First-principles data

At the PBEsol+SOC level, a (1 0 0)-oriented tetragonal CeNi₂Ge₂ surface (I4/mmm) (film thickness 4.1 Å) shows a magnetic moment per atom of 0.13 μB per atom.
According to HSE06, the point defect P_Se in triclinic K₂SnSeTe (P-1) (on 1 of 6 sublattice sites) has a calculated largest gap near EF of 1.131 eV and a calculated gap between the highest occupied and lowest unoccupied levels of 0.000 eV.
At the r2SCAN level, a (001) film of Ir2RhAl8 (about 11 Å thick (on the ordered crystal's own axes)) shows an electron work function of 4.67 eV.
At the Stillinger-Weber (force field) level, Zn8Se4Te3S (R3m) shows a bulk modulus B of 81 GPa.
In the lab, YSi2 (phase not stated) shows a work function of 3 eV. At the HSE06 level, a (1 1 0)-oriented tetragonal YSi₂ surface (film thickness 8.3 Å) shows an electron work function of 3.85 eV.
At the PBEsol level, Sb substituting for Nb (site 1 of 2) in CoNb3S6 (P6322) (1 in 12) shows a substitutional energy of 5.14 eV.
According to HSE12, a (0 0 1)-oriented monoclinic MgAgF₄ surface (P2₁/c) (film thickness 13.5 Å) has an electron work function of 7.53 eV.
At the HSE06 level, the point defect Bi_Zn in monoclinic ZnBF₅ (C2/c) (on 1 of 4 sublattice sites) shows a calculated largest gap near EF of 4.235 eV, a calculated gap between the highest occupied and lowest unoccupied levels of 2.428 eV and a net μ_spin per cell of 1 μ_B.
According to HSE06, the point defect P_N in hexagonal Sr₂H₃NO₆ (P-62m) (16.7% P doping) has a calculated largest gap near EF of 5.002 eV and a calculated gap between the highest occupied and lowest unoccupied levels of 5.002 eV.
At the HSEsol level, a (1 1 0)-oriented cubic LiCaCoH₆ surface (F-43m) (film thickness 7.1 Å) shows a calculated lowest direct band-gap energy E_dir of 4.253 eV.
According to WC, a (10-10)-oriented stage-1 LiC₆ surface (film thickness 3.7 Å) has a N(E) within ~0.2 eV of EF of 0.190 states/eV per atom.
At the HISS level, a (0 1 0)-oriented monoclinic Sc₄SbBi₃ surface (P2/c) (film thickness 8.3 Å) shows an electron work function of 4.09 eV.
At the PBEsol level, a neutral Sc vacancy in Sc2IrCo3 (R-3m) (24-atom cell) shows a N(E) within ~0.4 eV of EF of 1.189 states/eV per atom, a spin polarization around the Fermi energy of -29.32 %, a net μ_spin per cell of 7.086 μ_B and a highest spin magnetic moment among all atomic sites of 0.702 μ_B.
According to N12, the point defect Zr_Sc (next to 1 As, 3 P and 2 S) in triclinic Sc₆As₂P₃S (P-1) (on 1 of 18 sublattice sites) (remark: doubtful: it includes the strain energy of another functional's geometry) has a substitutional energy of 0.31 eV.
At the WC level, YLuO3 (R3c) (remark: doubtful) shows a directionally averaged hole effective mass (harmonic mean) of 2.140 mₑ.
At the r2SCAN level, the neutral point defect V_Sc (site 1 of 3) in orthorhombic YSc₆N₇ (Immm) (28-atom supercell) shows a calculated largest gap near EF of 0.987 eV and a calculated gap between the highest occupied and lowest unoccupied levels of 0.000 eV.
At the HSE06 level, the (010) surface of SbGaS2Te (Cc) (13.9 Å film) shows a conduction band minimum below the vacuum level of 3.98 eV.
At the r2SCAN-L level, monoclinic Ag₄Cu₅ (C2/m) shows a calculated electronic band gap of 0.00 eV.
At the r2SCAN level, a (10-10)-oriented rhombohedral Sc₄PdCu₂Ga surface (R-3m) (film thickness 6.6 Å) shows an avg. NN distance rNN of 2.696 angstrom, a vertical distance between the film's topmost and bottommost nuclei of 5.348 angstrom and a shortest nearest-neighbor distance of 2.536 angstrom.
According to vdW-DF3-opt1, a (110) film of Sc2NiAl (about 9 Å thick) has a N(E) within ~0.2 eV of EF of 0.829 states/eV per atom.
Measurements on CuC4NH3I (P-1) find a band gap of 2.28 eV (powder, diffuse reflectance). At the LMBJ level, triclinic CuC₄NH₃I (P-1) shows a calculated largest gap near EF of 1.073 eV and a calculated gap between the highest occupied and lowest unoccupied levels of 1.073 eV.
According to HSE06, a (0 0 1)-oriented cubic PdSnS surface (P2₁3) (film thickness 9.2 Å) has a conduction band minimum below the vacuum level of 4.52 eV.
At the LDA level, a (1 0 0)-oriented monoclinic PtPd₅ surface (C2/m) (film thickness 6.7 Å) shows a calculated electronic band gap of 0.00 eV.
At the PBEsol level, a (11-20)-oriented rhombohedral PtFeO₂ surface (R-3m) (film thickness 4.2 Å) shows a N(E) within ~0.2 eV of EF of 0.623 states/eV per atom, a spin polarization around the Fermi energy of 12.98 % and a highest spin magnetic moment among all atomic sites of 2.916 μ_B.